Computed values

According to DFT-PBEsol, rock-salt potassium iodide has a density of 3.197 g/cm^3, an average nearest-neighbor distance of 3.506 angstrom, a lattice parameter a of 7.013 angstrom and an average distance from the I site to its 6 nearest neighbors of 3.506 angstrom. In experiments on it, the density is 3.12 g/cm³ (cubic, 298 K) and a = 7.052 Å (NaCl structure, x-ray diffraction). At the DFT (r2SCAN) level, calcium dichloride in Fm-3m, cubic shows a theoretical direct band gap of 5.394 eV. In experiments on CaCl2 (Pnnm), the band gap is 10.5 eV (single crystal, XPS and quantum yield). At the DFT-PBEsol level, Ga2AlSb3 in P63mc (remark: doubtful: the gap is so narrow that the bands may be inverted) shows an effective mass of electrons of 0.02 m0. At the PET-OMAD-S (machine-learned potential) level, Al4P3Bi in Amm2, orthorhombic shows a shear modulus (VRH average) of 31.61 GPa, an isotropic Young's modulus in the Voigt–Reuss–Hill (VRH) scheme of 82.02 GPa, a Poisson's ratio ν_H in the Hill approximation of 0.297, a polycrystalline longitudinal sound velocity of 5.419 km s⁻¹, a polycrystalline transverse sound velocity of 2.910 km s⁻¹ and a Debye characteristic temperature from elastic data of 341.2 K. According to DFT (r2SCAN), Y3Au3Sb4 in I-43d, cubic (+2.4% biaxial strain in (001), no Poisson relaxation) has a hole conductivity effective mass (directional harmonic mean) of 0.816 m0, an energy relative to the unstrained structure of 16.21 meV/atom and a mean biaxial stress (tension positive) of 4.222 GPa. According to DFT (r2SCAN), SnSi2 in C2/m has a density of states within about 0.4 eV of the Fermi energy of 0.113 states/eV per atom. At the DFT-PBE level, willemite-II trisilicon tetranitride (at a pressure of 5 GPa) shows a mean atomic volume of 10 A^3/atom. As measured, Si3N4 (P63/m) at ambient pressure has a volume of 10.40 Å³/atom (295 K, diffraction). At the DFT-PBEsol level, lutetium orthotantalate in P-4m2, tetragonal (at a pressure of 5 GPa) shows a theoretical direct band gap of 2.634 eV. According to PBE+D3, AlBP2 in P3m1, trigonal has a mean atomic volume of 16 A^3/atom. According to MACE-MPA-0 (machine-learned potential), LaAgO2 in R-3m, rhombohedral has a mean atomic volume of 20 A^3/atom. At the DFT (r2SCAN) level, A-site-ordered perovskite BaLaCo2O6 in P4/mmm shows a mean atomic volume of 12 A^3/atom. According to MACE-MPA-0 (machine-learned potential), Ta3SbS10 in P4mm, tetragonal (remark: without LO-TO splitting) has a highest phonon wavenumber at q = 0 (without LO–TO splitting) of 487 1/cm. At the DFT-PBEsol level, Cs2HgSe in P4/mmm (P4/mmm order with 33% unlike pairs) shows a density of 5.862 g/cm^3 and an average nearest-neighbor distance of 3.593 angstrom. According to MACE-MPA-0 (machine-learned potential), LiGaC in P63/mmc, hexagonal (remark: without LO-TO splitting) has a highest phonon wavenumber at q = 0 (without LO–TO splitting) of 601 1/cm. At the DFT-PBEsol level, SrFBr in P63/mmc, hexagonal shows a formation energy per atom of -3.1 eV per atom. According to SevenNet-0 (machine-learned potential), Eu3GaO in Pm-3m, cubic ([111] axis strained uniaxially by +3%) has a mean atomic volume of 25 A^3/atom.